Se4V5 (#87), +3% strain applied along the [100] axis
functional: DFT-PBEsol
mean atomic volume: 16 Å^3/atom

AgZn5 (#65), -0.75% strain applied along the [010] axis
functional: MACE-MPA-0 (machine-learned potential)
mean atomic volume: 15 Å^3/atom

BaCuSeTe2Y (#36)
functional: DFT-PBEsol
mean atomic volume: 29 Å^3/atom

C4H5F3O3 (#2), pressurized to 1.5 GPa
functional: HSE06+D3
mean atomic volume: 9 Å^3/atom
measured: C4H5F3O3 (P-1) at ambient pressure: volume = 9.98 Å³/atom (100 K, diffraction)